First-principles data

Within PBEsol, V_N⁰ in Ti3TaN (titanium tantalum nitride) [Pm-3m, no. 221] (40-atom cell, chemical potentials of the pure elements) is found to have an energy of formation of 4.41 eV.
Within rev-vdW-DF2, Ba_Ca in Ca-Rh-Pt compound Ca2Rh3Pt [R-3m, no. 166] (1 out of 8) (remark: doubtful: it includes the strain energy of another functional's geometry) is found to have a substitution energy E_sub of 1.04 eV.
The (101) surface plane of I4SeTl2 [I4/mmm, no. 139] (film thickness 11.7 Å) was studied in PBEsol, where its ionisation energy equals 5.19 eV.
The (001) surface of Hf2Co4Ga3 [C2/m] (7.8 Å film) was studied in r2SCAN (remark: doubtful), where its average distance from each atom to its closest neighbor equals 2.491 Å, its separation of the film's two opposite outermost atomic planes equals 6.447 Å and its shortest interatomic distance equals 2.430 Å.
TaNb2WS2O6 [Cm] was studied in PET-MAD-S 1.6 (machine-learned potential) (remark: doubtful: it includes the strain energy of another functional's geometry), where its mixing enthalpy with respect to Imm2 TaNb2WS8 and Imm2 TaNb2WO8 equals 0.136 meV per atom.
Ni_Pt⁰ in Fe-Pt-Pd-Ni compound FePtPd3Ni3 [P-4m2, no. 115] (32-atom supercell) was studied in r2SCAN, where its mean radial shift ⟨Δr⟩ of the defect's first neighbours (negative if inward) equals -0.043 Å and its largest displacement of a host atom equals 0.088 Å.
Within PBEsol, the (10-11) surface plane of ilmenite-type GeO3Zn [R-3, no. 148] (film thickness 12.4 Å) is found to have an ionisation energy of 7.13 eV.
Within HSE06, Au2GaSb (gold gallium antimonide) [I-42d, no. 122] is found to have a theoretical electronic band gap of 0.00 eV.
The (101) surface plane of Ni8P (nickel phosphide) [I4/mmm, no. 139] (film thickness 9.4 Å) was studied in HSE12s (remark: doubtful: the cells may be in different spin or electronic states, so their differences needn't come from the stated change), where its density of states within about 0.2 eV of the Fermi energy equals 0.225 states/eV per atom, its spin polarization near EF equals -2.45 % and its largest local spin magnetic moment μ_spin equals 1.024 μB.
Within EAM (force field), the Fe-Pt-Cu-Ni compound FePtCuNi2 [Pm, no. 6] is found to have a G_VRH of 51.51 GPa, a VRH Young's modulus of 139.1 GPa, a maximum phonon frequency at Γ (simulation cell) of 288.4 cm-1, a mixing enthalpy with respect to R3m FePtNi3 and R3m FePtCu3 of 7.968 meV per atom, a ν_VRH of 0.351 and a longitudinal sound speed in the polycrystalline material of 4.304 km s⁻¹.
Within r2SCAN+D3(BJ)+SOC, a neutral S vacancy (site 6 of 10) in NbW4S10 [Cm] (30-atom cell, from the pure elements) (remark: doubtful: it includes the strain energy of another functional's geometry) is found to have an energy of formation of 3.41 eV.
Within HSE06, Ni_Pd in Hf-Pd-Ga compound Hf4PdGa [P4/mcc, no. 124] (1 out of 4) is found to have a density of states within about 0.4 eV of the Fermi energy of 0.806 states/eV per atom.
Within PBEsol, the (11-20) surface plane of Pt-Au compound PtAu2 [P-3m1, no. 164] (film thickness 4.3 Å) is found to have a density of states within about 0.2 eV of the Fermi energy of 0.873 states/eV per atom.
ordered Mg0.8Zn0.2Se [R3m, no. 160] was studied in r2SCAN, where its enthalpy of formation equals -1.34 eV per atom.
When Fe3Ge (Pm-3m) is measured, the ordered moment is 2.2 μB (for Fe, by magnetisation measurements). L12 Fe3Ge was studied in PBEsol, where its density of states within about 0.4 eV of the Fermi energy equals 0.931 states/eV per atom, its spin polarization near EF equals -52.17 % and its largest local spin magnetic moment μ_spin equals 2.120 μB.
Within rMS-RPBEl, the (100) surface plane of GeK2MgS4 [C2, no. 5] (film thickness 7.1 Å) is found to have a theoretical electronic band gap of 3.27 eV.